Simulation summary

Within vdW-DF-C09, MoV$_{3}$O$_{8}$ in #8 (at 12 GPa) is found to have a density of states within about 0.4 eV of the Fermi level of 0.405 states/eV per atom.

MoNb$_{5}$N$_{6}$ in #187 was studied in WC, where its density of states within about 0.4 eV of the Fermi level equals 0.301 states/eV per atom.

ZrHf$_{5}$C$_{6}$ in #12 (on the lattice of ZrTa5C6) was studied in DFT (PBE), where its density of states within about 0.4 eV of the Fermi level equals 0.141 states/eV per atom.

Sn3Sb2Te6 in C2/m (+1% biaxial strain in the (010) plane) was studied in DFT (PBE), where its density of states within about 0.4 eV of the Fermi level equals 0.347 states/eV per atom.

Within rSCAN, Sr$_{2}$Pd$_{5}$Cd$_{5}$ in #187 (+2.4% biaxial strain in the (0001) plane) is found to have a density of states within about 0.4 eV of the Fermi level of 0.391 states/eV per atom.

Measurements on Mn (I-43m) find an ordered moment of 0.2 μB (for Mn). Mn in Fmmm was studied in DFT (PBE), where its density of states within about 0.4 eV of the Fermi level equals 1.630 states/eV per atom and its largest spin moment on one atom equals 1.449 μB.

HfTi$_{3}$Si$_{4}$ in #6 was studied in r2SCAN meta-GGA, where its density of states within about 0.4 eV of the Fermi level equals 0.350 states/eV per atom.

V$_{2}$TaMoS$_{8}$ in #187 (+2.25% biaxial strain in the (0001) plane, other dimensions held) was studied in PBE+D3(BJ), where its density of states within about 0.4 eV of the Fermi level equals 0.404 states/eV per atom, its spin polarisation near the Fermi level equals -21.84 %, its largest spin moment on one atom equals 0.821 μB, its energy relative to the unstrained cell equals 12.75 meV/atom and its mean in-plane stress, positive in tension equals 5.221 GPa.

Within r2SCAN meta-GGA, Pb$_{6}$C$_{5}$Ge in #156 (at 4.5 GPa) (remark: doubtful) is found to have a density of states within about 0.4 eV of the Fermi level of 0.174 states/eV per atom.

HfW$_{4}$NbC$_{6}$ in #156 was studied in r2SCAN meta-GGA, where its density of states within about 0.4 eV of the Fermi level equals 0.384 states/eV per atom.

hexagonal NaW$_{3}$O$_{9}$ in #191 was studied in DFT (PBE), where its density of states within about 0.4 eV of the Fermi level equals 0.143 states/eV per atom.

Within DFT (PBE), ZrCo$_{6}$Ge$_{6}$ in #191 (+4.5% shear strain between [0001] and [1-100]) is found to have a density of states within about 0.4 eV of the Fermi level of 0.772 states/eV per atom, an energy relative to the unstrained cell of 7.372 meV/atom and a shear stress of 3.917 GPa.

Mn$_{3}$Co$_{6}$Ga$_{2}$Sn in #164 (-1.2% uniaxial strain along [0001]) was studied in DFT (PBEsol), where its density of states within about 0.4 eV of the Fermi level equals 0.545 states/eV per atom, its largest spin moment on one atom equals 2.845 μB, its energy relative to the unstrained cell equals 1.828 meV/atom and its uniaxial stress, positive in tension equals -4.302 GPa.

Si$_{8}$C$_{5}$Ge$_{3}$ in #6 (at 20 GPa) was studied in PW91, where its density of states within about 0.4 eV of the Fermi level equals 0.169 states/eV per atom.

Within rSCAN, HfZr$_{2}$NbO$_{8}$ in #10 (remark: doubtful) is found to have a density of states within about 0.4 eV of the Fermi level of 0.334 states/eV per atom.

Ta$_{2}$W$_{3}$VC$_{6}$ in #8 (-2% biaxial strain in the (010) plane) was studied in r2SCAN meta-GGA, where its density of states within about 0.4 eV of the Fermi level equals 0.496 states/eV per atom, its energy relative to the unstrained cell equals 21.25 meV/atom and its mean in-plane stress, positive in tension equals -16.31 GPa.